Computed values

HSE06 gives YTl2NaCl6 [No. 148] a calculated least direct gap of 5.16 eV.
r²SCAN gives PdRb2H4 [No. 136] a net moment of 0.0 μB/atom.
r²SCAN+U+V (U and V by linear response) predicts that LiFeScS3 [P6322] (element: Fe) has a largest moment of an atom by r2SCAN+U+V of 3.63 μB.
r²SCAN+rVV10 predicts that Cu3Cs4O4 [No. 82] has an energy of formation of -0.9 eV/atom.
As measured, Mn3GaN (Pm-3m) has a volume of 11.85 Å³/atom (diffraction). r²SCAN predicts that Mn3GaN [Pm-3m] (no spin) has a volume of 10 Å³/atom.
r²SCAN gives Co3Ge [No. 194] (remark: the magnetic order is undecided) a largest atomic moment of 1.56 μB, a magnetisation of 1.13 T, a size of the spin polarisation at Fermi level of 52 % and a lead of parallel spins over the best other order of 1 meV per magnetic atom.
PBE gives GdCu3 [Cmcm] a density of 8.64 g/cm³, an energy above competing phases of 15 meV/atom, a cohesive energy of 3.77 eV/atom and a states at Fermi level of 0.53 per eV per atom.
r²SCAN gives PdLi2F5 [No. 15] a calculated least direct gap of 1.49 eV.